Simulation summary

ScTlSnBr6 (P312) (+1.5% uniaxial strain along [1-100], other dimensions held) was studied in r²SCAN, where its mean high-frequency relative permittivity equals 4.085 and its isotropically averaged refractive index n(λ → ∞) equals 2.021. Within r²SCAN+D3(BJ), Ag3 Ga3 S3 Se1 Te2 (P31m, No. 157) is found to have a formation energy from the elements of -0.16 eV atom⁻¹. Ta1 V5 (P-3m1, No. 164) was studied in HSE, where its atomic volume equals 13.9 A^3/atom. As1 Cu1 K2 (Cmcm, No. 63) was studied in HSE, where its computed band gap equals 1.76 eV. Within rVV10, OsHBr6 (C2/m) (at 4 GPa) is found to have a net spin moment of 0.00 Bohr magnetons per atom. Within TPSS, Cs3 P1 S3 (R3m, No. 160) is found to have a computed minimum vertical band gap of 2.862 eV. Fe1 V4 W3 (Im-3m, No. 229) (+5.4% shear, axes [110] and [001]) was studied in PET-OMAD-S (machine-learned potential), where its lowest zone-center optical phonon frequency (negative if imaginary) equals 135.4 cm-1. Nb3 Sc1 Zr2 (P-62m, No. 189) was studied in GGA-PBEsol, where its N(E) within ~0.2 eV of EF equals 1.226 states/eV per atom. Ge4S5O3 (P1) was studied in GGA-PBEsol, where its formation energy from the elements equals -0.75 eV atom⁻¹. Within DFT-LDA, Br1 Cl4 I1 Tl2 Zr1 (Cm, No. 8) (+4.5% biaxial strain in (001), no Poisson relaxation) is found to have a computed band gap of 2.46 eV. LaCaPtAl (R3m) was studied in AM05, where its formation energy from the elements equals -0.59 eV atom⁻¹. Within PET-OMat-S (machine-learned potential), Ag2 Li1 S4 Sb1 (I-4, No. 82) is found to have a lowest zone-center optical phonon frequency (negative if imaginary) of 30.87 cm-1. Cu2 Hg1 Pb1 S2 Te2 (Fmm2, No. 42) was studied in HISS, where its computed band gap equals 0.00 eV. Within RPA@r²SCAN, Cd1 S1 Se1 Sr1 (R3m, No. 160) is found to have a formation energy from the elements of -1.54 eV atom⁻¹. Within r²SCAN, Li3NbS3Te (R3m) (+2% biaxial strain in the (0001) plane) (remark: doubtful: two programs disagree under PBEsol) is found to have a birefringence Δn (ne − no) of 0.092. Within GGA-PBEsol, Cd1 S1 Se1 Zn1 (R3m, No. 160) (uniaxially strained by -1.5% along [0001]) is found to have a computed band gap of 0.61 eV. Experiment gives Cd0.5Zn0.5S0.5Se0.5 (wurtzite, P63mc) a band gap of 2.43 eV (film, 300 K, optical transmission). As1 Ge1 Se1 (Pnna, No. 52) (+3% biaxial strain in (001), no Poisson relaxation) was studied in rVV10 (remark: doubtful: two programs disagree under rVV10), where its energy difference ΔE with respect to the unstrained lattice equals 13.10 meV per atom. Ag2 Al1 Ga1 O4 (P-3m1, No. 164) (superlattice with 1/1 periodicity) was studied in PET-OMAD-S+D3(BJ) (machine-learned potential), where its K0 equals 166 GPa. Al1 As1 O4 (F-43m, No. 216) was studied in GGA-PBEsol, where its formation energy from the elements equals -1.88 eV atom⁻¹. Experimentally, Al1 As1 O4 (P3121) has a formation enthalpy of -1431.1 kJ/mol, or -2.4721 eV/atom (298.15 K). ZnInAlSe4 (I-4) was studied in GGA-PBEsol, where its directional harmonic mean hole mass ⟨1/mh*⟩⁻¹ equals 0.296 m_e, its G_VRH equals 21.24 GPa, its Young's modulus (Voigt–Reuss–Hill average) equals 53.58 GPa, its second-order elastic constant C11 equals 54.91 GPa, its second-order elastic constant C12 equals 25.24 GPa and its second-order elastic constant C13 equals 30.71 GPa. Ca1 Cu2 Ge2 Sc1 (P-3m1, No. 164) was studied in GGA-PBEsol, where its formation energy from the elements equals -0.61 eV atom⁻¹. LiTl2AlF6 (Fm-3m) was studied in WC, where its formation energy from the elements equals -2.69 eV atom⁻¹. Within r²SCAN, Al4 As3 In1 N1 P1 (Cm, No. 8) (cell parameters taken from Al₄GaNPAs₃) is found to have a lowest zone-center optical phonon frequency (negative if imaginary) of 77.56 cm-1. C5 Ti4 (I4/m, No. 87) was studied in HSE, where its formation energy from the elements equals -0.07 eV atom⁻¹. Bi4 S1 Se3 Te2 (Pm, No. 6) was studied in r²SCAN+D3(BJ), where its crystallographic density Dx equals 7.427 g/cm3, its mean nearest-neighbour (NN) spacing equals 2.895 Å, its unit-cell parameter a equals 7.301 Å, its length of lattice vector b equals 4.214 Å, its c equals 10.18 Å and its lattice angle β of the conventional cell equals 103.8 deg. Within GGA-PBEsol, Rb2ZnSe2 (Ibam) is found to have a K0 of 22 GPa. Within r²SCAN, Au1 Nb4 (Fmmm, No. 69) is found to have a lowest zone-center optical phonon frequency (negative if imaginary) of 42.46 cm-1. Within GFN1-xTB (tight binding), B3 N2 P1 (I-4m2, No. 119) (uniaxially strained by -2.4% along [110]) is found to have an energy difference ΔE with respect to the unstrained lattice of 6.211 meV per atom and a σ (uniaxial, tension positive) of -10.56 GPa. Ga1 Li1 Se2 (P-4m2, No. 115) was studied in HSE, where its computed band gap equals 2.32 eV. In the lab, Ga1 Li1 Se2 (Pna21) shows a band gap of 3.3 eV (powder, diffuse reflectance). Within DFT-LDA, Cl6 Cs1 Na2 Rh1 (R-3, No. 148) (at p = 6 GPa) is found to have an atomic volume of 21.7 A^3/atom. Within HSE, Cs1 N1 O2 (Imm2, No. 44) is found to have a formation energy from the elements of -0.93 eV atom⁻¹. Experiment gives Cs1 N1 O2 (Pm-3m) a formation enthalpy of -85 kcal/mol (298 K). Cd1 Hg2 S3 Te1 Zn1 (Amm2, No. 38) (+4.5% shear, axes [010] and [001]) was studied in r²SCAN, where its lowest zone-center optical phonon frequency (negative if imaginary) equals 21.27 cm-1.